Q: What does mBJ give for rutile titanium(IV) oxide (+1.5% [100]/[001] shear strain)?
A: The reciprocal of the direction-averaged inverse hole effective mass is 2.561 m_e.
When unstrained TiO2 (anatase, I41/amd) is measured, the hole mass is 0.8 m_e (298 K).

Q: What does DFT-PBEsol give for ZrTi2CrC4 (C2/m) (-1% biaxial strain in the (001) plane)?
A: The longest Ti bond length in the first coordination shell is 2.229 Å and the out-of-plane strain normal to (001) is 0.610 %.

Q: What does PW91 give for RbTlPtI6 (F-43m)?
A: The electron effective mass is 0.33 m_e.

Task: estimate the DFT-PBEsol result for ScZnInO4 (R3m) (biaxially strained by +0.5% in the (0001) plane).
Answer: lattice constant a 3.418 Å, c-axis length 26.31 Å, crystallographic density Dx 5.412 g/cm³, mean nearest-neighbour distance 2.033 Å, min. In–1NN distance 2.211 Å and longest In bond length in the first coordination shell 2.240 Å

Q: What does DFT-PBE give for VTi3Si2Ge2 (Pm) (biaxially strained by -2.4% in the (010) plane)?
A: The DOS near EF (about ±0.2 eV) is 0.532 states/eV per atom.

Task: estimate the DFT-PBEsol result for Sn2Si3 (Imm2) ((100)-plane biaxial strain: +1%, cell clamped out of plane).
Answer: calculated Eg 0.00 eV

Task: estimate the PET-OMat-S (machine-learned potential) result for zinc-blende AlAs (F-43m) (+1.5% shear strain between [001] and [110]).
Answer: E_strain 0.814 meV per atom and shearing stress (τ) 0.754 GPa

Task: estimate the rSCAN result for Sr2WReO6 (Fm-3m).
Answer: DOS near EF (about ±0.2 eV) 0.322 states/eV per atom

Q: What does DFT (LDA) give for NbPt3SSe7 (P3m1)?
A: The calculated Eg is 0.00 eV.

Task: estimate the HSEsol result for an atomically thin sheet of WMo3O12 (uniaxial ΔL/L0 = +0.5% along the in-plane direction orthogonal to a shortest lattice vector).
Answer: calculated direct gap Eg,dir 1.911 eV

Q: What does DFT-PBEsol give for M-yttrium orthotantalate (C2/c)?
A: The cell volume per atom is 12.0 Å³/atom.
In the lab, YTaO4 (P2/c) shows a volume of 12.25 Å³/atom (diffraction).

Task: estimate the DFT (r2SCAN) result for Heusler FeCo2Ge (remark: doubtful).
Answer: DOS near EF (about ±0.2 eV) 0.154 states/eV per atom and DOS spin polarization near EF 93.35 %